Ti6Ga2C (P4/mmm), -1% axial strain in the [001] direction; PET-MAD-S 1.6 (machine-learned potential); energy relative to the unstrained cell 0.472 meV/atom; uniaxial stress, positive in tension -0.997 GPa
BaCdOPo (P63mc), +1.5% biaxial strain in the (10-10) plane; DFT (r2SCAN); calculated band gap 1.1 eV
CsRb5Cl2Br4 (C2/m); DFT-LDA; mean electron effective mass 0.38 electron masses
BiSF (P63mc); r2SCAN+D3(BJ)-ATM; formation energy -1.4 eV per atom
MnNi7 (Fm-3m); DFT (PBEsol); bulk modulus 215 GPa
Mg2Sc2Rh3 (R-3m); rSCAN (remark: doubtful: it includes the strain energy of another functional's geometry); formation energy -0.7 eV per atom
Sn6SiO8 (F-43m); DFT (r2SCAN); volume 19 Å³ per atom [expt.: Sn6SiO8 (P63mc): volume 18.77 Å³/atom (diffraction)]
Ga3AlSb2As2 (Pm); DFT (r2SCAN); hole mass (harmonic mean over directions) 0.135 m_e; highest zone-centre vibration of the computed cell 336.1 cm⁻¹; energy of mixing from Ga3AlAs4 and Ga3AlSb4 in the Pm structure 23.61 meV/atom
Pd3In2S2 (R-3m); DFT (PBEsol); elastic constant C33 151.6 GPa; elastic constant C44 28.82 GPa; Poisson's ratio (Hill average) 0.353; longitudinal speed of sound in a polycrystal 3.921 km/s; transverse speed of sound in a polycrystal 1.868 km/s; elastic Debye temperature 237.2 K
TaPtGe (P21/m); DFT (r2SCAN); formation energy -0.4 eV per atom
RuNiAgAl2 (I4mm), +2.25% (001) biaxial strain; LDA (VWN); density of states within about 0.2 eV of the Fermi level 0.414 states/eV per atom
Cd3Hg2Se5 (I-4m2), -1% uniaxial strain along [100]; DFT (r2SCAN); lowest optical phonon at the zone centre (negative if imaginary) 16.18 cm⁻¹